DFT results

[hybrid DFT (HSE06)] CN (Pnnm), -0.5% uniaxial strain along [010]: length of lattice vector a = 3.918 Å, length of lattice vector b = 5.236 Å, unit cell dimension c = 2.357 Å, calculated density = 3.574 g/cm^3, avg. NN distance r_NN = 1.422 Å, shortest C nearest-neighbour distance = 1.422 Å; vs observed: CN (Pnnm): a = 3.935 Å (single crystal, synchrotron single-crystal XRD, on the paper's own axes)
[EAM (force field)] orthorhombic AgCu (Pmma) (remark: without LO-TO splitting): maximum zone-center phonon frequency (no LO-TO splitting) = 204 cm⁻¹
[PET-OMat-S (machine-learned potential)] L12 Pt3In, uniaxially strained by +2.4% along [001] (remark: without LO-TO splitting): maximum zone-center phonon frequency (no LO-TO splitting) = 174 cm⁻¹
[DFT (r2SCAN)] zinc-blende BeS (F-43m), +2% [001] uniaxial strain, lateral dimensions fixed: softest optical mode frequency at q = 0 (negative if unstable) = 538.4 cm⁻¹
[DFT (r2SCAN)] trigonal AlB7N8 (P3m1), under biaxial strain of +0.5% in the (0001) plane: softest optical mode frequency at q = 0 (negative if unstable) = 135.5 cm⁻¹, lattice thermal conductivity at 300 K, averaged over x, y and z = 235.2 W/(m·K), κ_ph(300 K) perpendicular to the c axis = 297.9 W/(m·K), lattice contribution to the c-axis thermal conductivity at 300 K = 109.8 W/(m·K), mean κ_lat of the monoisotopic crystal at T = 300 K = 312.5 W/(m·K)
[hybrid DFT (HSE06)] tetragonal Tl2MgSiS4 (I-42m), fixed K2MgSiS4 cell: calculated VBM–CBM gap = 1.45 eV
[DFT (r2SCAN)] CdCN2 (R-3m), -1% biaxial strain in the (0001) plane: low-frequency dielectric constant = 10.8
[mTASK] rhombohedral Sc2CF2 (R-3m), under biaxial strain of +0.75% in the (0001) plane: calculated minimum vertical band gap = 2.449 eV